{"formula": "NaLi₃TiS₄", "sg": "#215", "xc": "PBEsol+DMFT", "long-time d-shell moment in the paramagnet (maximum over sites) [μB]": 0.000, "highest instantaneous on-site magnetic moment of the d electrons [μB]": 1.499}
{"formula": "Ga₂Te₅", "sg": "#87", "case": "+2.25% strain along the [100] axis, no transverse cell relaxation", "xc": "LDA (VWN)", "theoretical band gap Eg [eV]": 0.94, "expt.": "Ga2Te5 (I4/m): smallest direct gap 1.36 eV (film, optical absorption corrected for scattering)"}
{"formula": "HfPd6Zn", "sg": "P4/mmm", "case": "+1.5% biaxial strain in the (001) plane", "xc": "r2SCAN+D3(BJ)-ATM", "theoretical band gap Eg [eV]": 0.00}
{"formula": "NbPdAl", "sg": "#107", "xc": "GGA-PBEsol", "lowest zone-center optical phonon frequency (negative if imaginary) [1/cm]": 143.8, "phonon resistivity ρph perpendicular to c at T = 300 K [micro-ohm cm]": 11.48, "phonon-limited electrical resistivity ρc at 300 K [micro-ohm cm]": 14.49, "electron-phonon coupling constant λ": 0.184, "electron mean free path at 300 K [nm]": 15.80}
{"formula": "Zr₆NiGa₂", "sg": "#189", "case": "under 6 GPa pressure", "xc": "GGA-PBEsol", "lowest zone-center optical phonon frequency (negative if imaginary) [1/cm]": 108.8}
{"formula": "CsCd₄P₂As", "sg": "#123", "xc": "GGA-PBEsol", "lowest zone-center optical phonon frequency (negative if imaginary) [1/cm]": 37.43}
{"formula": "MgTaN2", "sg": "R-3m", "xc": "DFT-LDA", "mean density of states in a window of roughly ±0.2 eV centred on EF [states/eV per atom]": 0.265, "average electron speed at the Fermi level [10⁵ m/s]": 6.629}
{"formula": "BaSr₃Mg₄", "sg": "#229", "xc": "HSE", "aggregate compressional wave velocity VP [km/s]": 3.713, "S-wave velocity of the polycrystalline material [km/s]": 2.258, "Debye temperature from elastic constants [K]": 219.8}
{"formula": "CsBaSbBr₆", "sg": "#149", "xc": "DFT-LDA", "remark": "doubtful: it relaxed to a cell whose proportions differ from the given one's by over 8%; without LO-TO splitting", "highest-frequency Γ mode without LO–TO splitting [1/cm]": 161}
{"formula": "In4Ga3Sb7", "sg": "R3m", "xc": "GGA-PBEsol", "isotropic shear modulus μ (Hill approximation) [GPa]": 22.84, "Young's modulus E in the Hill approximation [GPa]": 58.69, "C11 [GPa]": 78.28, "C12 [GPa]": 30.53, "C13 [GPa]": 26.08, "C33 [GPa]": 87.49}
{"formula": "KGaSnS₄", "sg": "#82", "case": "biaxially strained by -1.5% in the (001) plane", "xc": "DFT-LDA", "energy relative to the unstrained structure [meV per atom]": 1.636, "mean biaxial stress (tension positive) [GPa]": -0.661}
{"formula": "Cs₄Cu₄Te₃Se", "sg": "#8", "xc": "r²SCAN", "me* [mₑ]": 0.37}
{"formula": "stannite Cu₂CdSnS₄", "case": "under 3 GPa pressure", "xc": "HSE", "theoretical minimum direct band gap [eV]": 1.257, "expt.": "Cu2CdSnS4 (I-42m) at ambient pressure: band gap 1.38 eV"}
{"formula": "In₃GaSeS₃", "sg": "#6", "xc": "r²SCAN", "cell volume per atom [A^3/atom]": 24.7}
{"formula": "Mg2CdZnTe4", "sg": "I-4", "xc": "r²SCAN", "harmonic mean of the directional hole effective masses [mₑ]": 0.347}
{"formula": "tetragonal zircon BiVO4", "sg": "I41/amd", "xc": "r²SCAN", "lattice parameter a [Å]": 7.304, "c [Å]": 6.441, "crystal density [g/cc]": 6.262, "⟨dNN⟩ [Å]": 1.825, "expt.": "a = 7.303, c = 6.458 Å (dreyerite, zircon type), density 6.25 g/cm³ (dreyerite, X-ray)"}
{"formula": "Ag₂TeI₄", "sg": "#87", "xc": "GFN1-xTB (tight binding)", "remark": "without LO-TO splitting", "highest-frequency Γ mode without LO–TO splitting [1/cm]": 169}
{"formula": "CsCl-type PdCu", "xc": "DFT-LDA", "mean density of states in a window of roughly ±0.4 eV centred on EF [states/eV per atom]": 1.085}
{"formula": "AlTaW₄", "sg": "#65", "xc": "PET-OMAD-S (machine-learned potential)", "bulk elastic modulus [GPa]": 230}
{"formula": "BaSrAs₂", "sg": "#187", "xc": "GGA-PBEsol", "bulk elastic modulus [GPa]": 39}
{"formula": "Ba₂SnPbO₆", "sg": "#225", "xc": "MS-PBEl", "cell volume per atom [A^3/atom]": 15.4}
{"formula": "MgB₂GeO₆", "sg": "#148", "case": "biaxially strained by +1.5% in the (112̄0) plane", "xc": "GGA-PBEsol", "lowest zone-center optical phonon frequency (negative if imaginary) [1/cm]": 248.9, "one-third of the trace of the high-frequency dielectric tensor": 3.407, "directionally averaged long-wavelength refractive index": 1.846}
{"formula": "half-Heusler TaIrGe", "xc": "GGA-PBEsol", "total (electronic + ionic) dielectric constant": 25.8}
{"formula": "SrMgIn₂", "sg": "#225", "xc": "HSE", "formation energy per atom [eV/atom]": -0.32}
{"formula": "Be₃ZnSeTe₃", "sg": "#6", "case": "biaxially strained by +2% in the (100) plane", "xc": "HSE", "cell volume per atom [A^3/atom]": 23.3}
{"formula": "BaCaCu₄In₂", "sg": "#25", "xc": "AM05", "mean density of states in a window of roughly ±0.4 eV centred on EF [states/eV per atom]": 0.525}
{"formula": "SnPb3C2Ge2", "sg": "Pmm2", "case": "-1.6% biaxial strain in the (001) plane", "xc": "rMS-RPBEl", "mean density of states in a window of roughly ±0.2 eV centred on EF [states/eV per atom]": 0.273}
{"formula": "BaSrS₂O₈", "sg": "#148", "case": "at the lattice parameters of BaSrSe₂O₈", "xc": "HISS+SOC", "theoretical band gap Eg [eV]": 8.48}
{"formula": "CdZnGe₂Sb₄", "sg": "#82", "xc": "r²SCAN", "lowest zone-center optical phonon frequency (negative if imaginary) [1/cm]": 44.56}
{"formula": "AgHI₂", "sg": "#140", "xc": "WC", "remark": "doubtful", "harmonic mean of the directional hole effective masses [mₑ]": 1.189}
{"formula": "SnHf₂SiO₈", "sg": "#65", "xc": "DFT-LDA", "harmonic mean of the directional hole effective masses [mₑ]": 1.814}
{"formula": "Hf₄AgGaN₂", "sg": "#187", "xc": "r2SCAN+SOC", "mean density of states in a window of roughly ±0.2 eV centred on EF [states/eV per atom]": 0.362}